Computed values

Formula, Symmetry, Method, Average volume per atom [Å³/atom], experimental value
HfZnGaAl, Pmmm, r2SCAN meta-GGA, 16.2, -
RhBi2, P-1, r2SCAN+rVV10, 25.4, RhBi2 (P21/c): volume 24.14 Å³/atom (diffraction)
Li3In17N18, Pm, r2SCAN meta-GGA, 14.8, -
Pb3O5, Cmce, r2SCAN meta-GGA, 15.2, -
Li₃TaTe₄, I4̄2m, r2SCAN+rVV10, 31.5, -
Mn₁₂P₂₃N, P1, r2SCAN meta-GGA, 13.5, -
BaLa₂Sc₂Si₂S, P4/mmm, r2SCAN meta-GGA, 27.8, -
NbRuB, Pmma, r2SCAN meta-GGA, 12.2, -
TiWC₂, R3m, r2SCAN meta-GGA, 10.3, -
Y₆Mg₂₂Zr, R3m, r2SCAN meta-GGA, 25.0, -
monoclinic Y₂MoO₆, -, r2SCAN meta-GGA, 12.8, volume 12.70 Å³/atom (diffraction)
Hg₂Mo₂O₇, P1̄, r2SCAN+rVV10, 14.6, -